{"formula": "Pt2Ni3Al5", "sg": "C2/m, #12", "case": "-1.5% equibiaxial strain in (001)", "xc": "DFT (r2SCAN)", "a-axis length [Å]": 12.59, "unit cell dimension b [Å]": 4.061, "unit-cell edge length c [Å]": 5.176, "density [g/cm3]": 9.193, "average distance from each atom to its closest neighbor [Å]": 2.491, "minimum distance from Ni to its nearest neighbors [Å]": 2.470}
{"formula": "V2SSe3", "sg": "Pmm2", "xc": "hybrid DFT (HSE06)", "total magnetic moment per atom [μB/atom]": 0.33}
{"formula": "HfZr3N4", "sg": "C2/m, #12", "case": "uniaxial [100] strain of +1.5%", "xc": "DFT-PBEsol", "cell volume per atom [Å^3/atom]": 11.8}
{"formula": "CsLiSe", "sg": "Cmcm, #63", "xc": "PET-MAD-S 1.6+D3(BJ) (machine-learned potential)", "lowest zone-center optical phonon frequency (negative if imaginary) [cm^-1]": -63.96}
{"formula": "Ir3Fe3Ni", "sg": "Cmcm, #63", "xc": "DFT-PBEsol", "total magnetic moment per atom [μB/atom]": 0.00}
{"formula": "TaAs", "sg": "I4_1md, #109", "case": "uniaxial [100] strain of -1%", "experiment": "unstrained TaAs (tetragonal I4_1md, I41md): a = 3.438, c = 11.648 Å (300 K, synchrotron powder XRD)", "xc": "DFT (r2SCAN)", "unit-cell edge length c [Å]": 11.78, "density [g/cm3]": 12.27, "average distance from each atom to its closest neighbor [Å]": 2.609, "minimum distance from As to its nearest neighbors [Å]": 2.606, "longest As bond length in the first coordination shell [Å]": 2.615, "⟨ε_⊥⟩ [%]": 0.365}
{"formula": "Zr2ReTe6", "sg": "C2/m, #12", "xc": "rev-vdW-DF2", "remark": "doubtful", "total magnetic moment per atom [μB/atom]": 0.11}
{"formula": "HfTiS3Se", "sg": "Cm, #8", "xc": "r2SCAN+D3(BJ)", "m_h* (harmonic average over directions) [m0]": 0.256}
{"formula": "Mo3Pt3Co2", "sg": "Pmm2, #25", "case": "cell parameters taken from Mo3Ru3Co2", "xc": "DFT-PBEsol", "computed electronic band gap [eV]": 0.00}
{"formula": "Ca3EuNi4Ge3", "sg": "Cmcm, #63", "xc": "PBE+U", "a-axis length [Å]": 4.191, "unit cell dimension b [Å]": 10.57, "unit-cell edge length c [Å]": 19.87}
{"formula": "TiSn2TaSe3S5", "sg": "Pm", "xc": "r2SCAN+D3(BJ)", "average DOS within approximately ±0.4 eV of the Fermi level [states/eV per atom]": 0.233}
{"formula": "In2C3N6", "sg": "C2/m, #12", "xc": "DFT-PBEsol", "Debye temperature Θ_D from the average sound velocity [K]": 392.7}
{"formula": "ErPdAs", "sg": "F-43m, #216", "case": "cell parameters taken from ErPdSb", "xc": "DFT-PBEsol", "computed electronic band gap [eV]": 0.00}
{"formula": "InAl5SbAs5", "sg": "P3m1", "case": "at 4 GPa", "xc": "DFT-PBEsol", "onset of the high-absorption region (α ≥ 10/μm) [eV]": 2.558, "589 nm reflectivity [%]": 35.15, "index of refraction n for 589 nm light": 3.905, "k at 589 nm": 0.166, "index of refraction n for 193 nm light": 1.128, "k at 193 nm": 2.589}
{"formula": "Co", "sg": "Fm-3m", "case": "spins parallel", "experiment": "Co (Fm-3m): volume = 11.13 Å³/atom (291 K, diffraction)", "xc": "DFT-PBEsol", "cell volume per atom [Å^3/atom]": 10.4}
{"formula": "beta-WB", "sg": "Cmcm", "case": "+0.8% uniaxial strain along [010]", "experiment": "unstrained WB (β, orthorhombic Bf CrB-type, Cmcm): band gap = 0 eV (metallic, no gap)", "xc": "HISS+SOC", "computed electronic band gap [eV]": 0.00}